Calculated properties

[DFT (LDA)] ordered Ta0.5Nb0.5N (Pmm2, No. 25), ordered Pmm2 structure with 17% unlike-atom pairs: volume = 10.5 Å³/atom
[PET-OMat-S (machine-learned potential)] CsBaSb4 (cesium barium antimonide) (Pm, No. 6), (100)-plane biaxial strain: +1%: volume = 41.8 Å³/atom
[DFT (r2SCAN)] AgPbAs (silver lead arsenide) (P4_2/mmc, No. 131): volume = 28.5 Å³/atom
[WC] ZnO (F-43m): volume = 11.8 Å³/atom; vs observed: ZnO (P63mc): volume = 11.90 Å³/atom (298 K, diffraction)
[DFT (r2SCAN)] Cd3Se2Te (Cmc2_1, No. 36), -1.2% [100] uniaxial strain: volume = 30.8 Å³/atom
[GFN1-xTB (tight binding)] TiSi4C5 (R3m, No. 160): volume = 11.3 Å³/atom
[DFT (PBEsol)] SnSi2Ge3 (Imm2, No. 44): volume = 23.5 Å³/atom
[RPBE] δ-TiN, (110)-plane biaxial strain: -1%: volume = 9.6 Å³/atom; vs observed: unstrained TiN (Fm-3m): volume = 9.49 Å³/atom (diffraction)
[DFT (r2SCAN)] AlB2-type HoB2, (0001)-plane biaxial strain: -1%: volume = 11.7 Å³/atom; vs observed: unstrained HoB2 (P6/mmm): volume = 11.85 Å³/atom (diffraction)
[DFT (PBE)] B5N2P3 (Imm2, No. 44), (010)-plane biaxial strain: +1%: volume = 9.4 Å³/atom
[DFT (PBEsol)] ordered In0.75Al0.25Sb (Pmm2, No. 25), (100)-plane biaxial strain: +0.75%: volume = 33.2 Å³/atom
[GFN1-xTB (tight binding)] GeSi7C7Sn (P3m1, No. 156): volume = 12.6 Å³/atom
[MACE-MPA-0 (machine-learned potential)] InGaO3 (indium gallium oxide) (C2/m, No. 12), under 16 GPa: volume = 10.8 Å³/atom; vs observed: InGaO3 (P63/mmc) at ambient pressure: volume = 11.42 Å³/atom (diffraction)
[DFT (r2SCAN)] BaSnO2S (P4/mmm, No. 123), under 2.5 GPa: volume = 17.4 Å³/atom
[PET-OMAD-S (machine-learned potential)] CaGa2As2 (calcium gallium arsenide) (R-3m, No. 166), -1% [11-20] uniaxial strain: volume = 22.5 Å³/atom
[PET-OMAD-S+D3(BJ) (machine-learned potential)] InGaAl2N4 (indium gallium aluminum nitride) (Cm, No. 8), (001)-plane biaxial strain: +0.8%: volume = 11.8 Å³/atom